Task: estimate the HSE result for Dy12Ge5S28 in #1 (remark: 4f moments left out).
Answer: net spin moment 0.00 Bohr magnetons per atom

Experiment gives MgTe (P63mc) a formation enthalpy of -208 kJ/mol (powder, tabulated experimental enthalpy).
Task: estimate the HSE result for wurtzite MgTe in #186.
Answer: formation energy per atom -1.04 eV atom⁻¹